Calculated properties

| Compound | Space group | System | Theory | Remark | Result | experiment |
|---|---|---|---|---|---|---|
| rutile HfO2 | P42/mnm | - | LDA | - | atomic volume 12 A^3/atom | HfO2 (P21/c): volume = 11.53 Å³/atom (diffraction) |
| AuSn8Sb | C222 | -2.4% biaxial strain in the (001) plane, other dimensions held | PBE | doubtful: the k-mesh, or the interpolation on it, may be too coarse | near-Fermi-level density of states (DOS, window half-width ≈ 0.2 eV) 0.524 states/eV per atom | - |
| tantalum(IV) selenide | P6_3/mmc, no. 194 | - | r2SCAN+rVV10 | without LO-TO splitting | ω_max(Γ) 266 cm-1 | - |
| zirconium orthogermanate | P-4m2, no. 115 | - | rigid-ion Morse (force field) | - | lowest optical phonon frequency at Γ (imaginary shown as negative) -164.1 cm-1 | - |